Simulation summary

DFT (r2SCAN) gives orthorhombic ordered Sn0.5Si0.5O2 (space group #65) a theoretical maximum bandgap in the neighbourhood of the Fermi energy of 2.986 eV and a theoretical HOMO-LUMO energy gap ΔE_HL of 2.986 eV. DFT-PBE predicts that MgZn3Sn2Si2N8 (space group C2) has an average electron effective mass of 0.19 m_0. DFT-PBE gives an orthorhombic Co2HfSi2W(0 1 0) slab (space group #26) (film thickness 7.1 Å) an average nearest-neighbor distance ⟨d_NN⟩ of 2.400 Å, a height difference between the highest and lowest nuclei in the film of 5.835 Å and a shortest interatomic distance of 2.285 Å. hybrid DFT (HSE06) gives neutral interstitial Br in monoclinic ordered LiCl0.75Br0.25 (space group #12) (biaxial ε_∥ = +3% in (001) ({311} in cubic indices), 32 atoms/cell) a theoretical maximum bandgap in the neighbourhood of the Fermi energy of 4.312 eV, a theoretical HOMO-LUMO energy gap ΔE_HL of 1.863 eV, a total spin magnetic moment of the cell of 1 μB and a largest atomic spin magnetic moment of 0.402 μB. DFT-PBEsol predicts that a hexagonal Cd3Th(0001) slab (space group #194) (film thickness 7.3 Å) has a theoretical band-gap energy of 0.00 eV. r2SCAN+D3(BJ) predicts that an As-for-Se substitution (next to 3 Ti) in trigonal MoS2Se2Ti (space group #156) (1/8 substitution) has a ΔE_sub of 1.90 eV. optB88-vdW predicts that tetragonal NbRh (space group #123) (remark: doubtful: it includes the strain energy of another functional's geometry) has a ΔE_f of -0.38 eV per atom. LDA (VWN) predicts that PtNiS2 (space group R3m) has a theoretical band-gap energy of 0.00 eV. DFT-PBE gives In substituting for Sn in a sheet of SnTiSe4 (25% In) an electron work function of 5.74 eV. DFT-PBEsol predicts that a neutral Al vacancy defect (4-fold site) in triclinic AlGaO3 (space group #1) (supercell size: 30 atoms) has a theoretical maximum bandgap in the neighbourhood of the Fermi energy of 2.910 eV and a theoretical HOMO-LUMO energy gap ΔE_HL of 0.020 eV. In the lab, AlGaO3 (alloy, R-3c) shows a band gap of 6.45 eV (film, XPS energy-loss onset). DFT-PBE predicts that a rhombohedral PbSb2Sn(11-20) slab (space group #160) (film thickness 4.1 Å) has an electron work function of 3.84 eV. DFT (LDA) predicts that a Zn-for-In substitution (site 2 of 3) in trigonal ordered In0.375Ga0.625N (space group #156) (16.7% Zn doping) (remark: doubtful: a missing or small moment may come from starting with too little spin, or none) has a total spin magnetic moment of the cell of 0.000 μB and a largest atomic spin magnetic moment of 0.000 μB. DFT-PBEsol predicts that an orthorhombic NbSn2(0 1 0) slab (space group #70) (film thickness 7.4 Å) has a surface formation energy of 1.36 J m⁻². DFT (LDA) predicts that a Zn-for-Li substitution in tetragonal AsLiMn (space group #129) (1/8 substitution) (remark: doubtful) has a DOS near E_F (about ±0.4 eV) of 0.357 states/eV per atom. DFT-PBEsol gives a trigonal AlBaHSi(11-20) slab (space group #156) (film thickness 6.5 Å) a height difference between the highest and lowest nuclei in the film of 6.627 Å and a shortest interatomic distance of 1.669 Å. DFT-PBE predicts that a Sb-for-Pt substitution in tetragonal potassium tetrachloroplatinate(II) (space group #123) (25% Sb doping) (remark: doubtful) has a total spin magnetic moment of the cell of 0.999 μB and a largest atomic spin magnetic moment of 0.576 μB. DFT (r2SCAN) gives a neutral Cu vacancy (14-fold site) in NiCu3Al4 (space group Pmmm) (32-atom cell) a DOS near E_F (about ±0.4 eV) of 0.201 states/eV per atom. DFT-PBEsol predicts that an orthorhombic NiPdSi2(1 0 0) slab (space group #31) (film thickness 6.8 Å) has an electron work function of 4.73 eV. rev-vdW-DF2 gives an In-for-Pt substitution (next to 3 S, 1 Se and 2 Te) in monoclinic Pt3S3Se2Te (space group #8) (1/9 substitution) a DOS near E_F (about ±0.4 eV) of 0.234 states/eV per atom. MACE-MPA-0+D3(BJ) (machine-learned potential) predicts that rhombohedral SnTe2Zn (space group #160) has a c44 of 9.52 GPa and a Voigt-Reuss-Hill Poisson ratio ν_VRH of 0.299. PBE+D3(BJ) gives a neutral H interstitial in TaSSe (space group P63mc) (24-atom cell) a DOS near E_F (about ±0.4 eV) of 0.527 states/eV per atom. DFT-PBEsol predicts that Zn8Se3STe4 (space group I-4m2) has a ΔE_f of -0.52 eV per atom. rVV10 predicts that a sheet of MnCrAl2O4Cl4 (space group Fmm2) (2 layers) (remark: doubtful) has an ionization energy of 6.20 eV. DFT-PBE gives TaNbCS (space group Imm2) a DOS near E_F (about ±0.2 eV) of 0.168 states/eV per atom and a Fermi velocity averaged over the Fermi surface of 3.274 10⁵ m/s.